Calculated properties

formula, space group, system, measured, method, remark, result
Al₂Li₂Pt, #139, -, -, r2SCAN, -, density 5.69 g/cm³; energy above competing phases 243 meV/atom; cohesive energy 3.70 eV/atom; states at Fermi level 0.32 per eV per atom
ZrSe, I41md, -, -, r2SCAN, -, energy of formation -1.5 eV/atom
As₄CuGaSi₂, #121, -, -, r2SCAN, -, shear modulus 50 GPa; Young's modulus 124 GPa
As₂Ga₂KRu₄, #139, -, -, r²SCAN+rVV10, -, density 7.74 g/cm³; energy above competing phases 150 meV/atom; cohesive energy 4.69 eV/atom; states at Fermi level 0.96 per eV per atom
K₃TaTe₄, #36, -, -, r²SCAN+rVV10, -, net moment 0.0 μB/atom
AsCa₂Ir, #38, (001) facet, -, RPBE, relaxed again to an a axis 16% longer than its try's, adsorption energy of C by RPBE 1.33 eV
CsScHf3N5, R3m, -, -, r2SCAN, -, density 9.49 g/cm³; energy above competing phases 54 meV/atom; cohesive energy 6.47 eV/atom; states at Fermi level 0.14 per eV per atom
As₂Ba₂La₅S₂Se₃, #139, -, -, PBEsol, -, volume 29 Å³/atom
FIn₂NSr₆, #139, -, -, r2SCAN, -, largest atomic moment 0.22 μB; magnetisation 0.00 T; size of the spin polarisation at Fermi level 0.00 %; lead of parallel spins over the best other order -7 meV per magnetic atom
N₂₀Na₅Ta₁₂, #12, (001) facet, -, r2SCAN, -, work function 2.7 eV
AlBeGeN₃, #36, -, -, HSE06, -, computed band gap 4.7 eV
Ca₇O₄₈Ta₁₆Te, #8, (010) facet, -, r2SCAN, perhaps lowered by a distortion, surface energy 1.2 J/m2
Ag₆As₂Sr, #123, -, -, r2SCAN, -, volume 20 Å³/atom
CaO₆PrSbSr, #2, -, -, r2SCAN, -, volume 14 Å³/atom
CaNiO₆Si₂ clinopyroxene, -, -, -, HSE06, -, computed least direct gap 6.04 eV
TaSi2, Fddd, -, "TaSi2 (P6422): bulk modulus = 192.5 GPa (295 K, resonant ultrasound spectroscopy)", "r²SCAN, Reuss's bound at 300 K", -, Reuss bulk modulus at 300 K by r2SCAN 154.7 GPa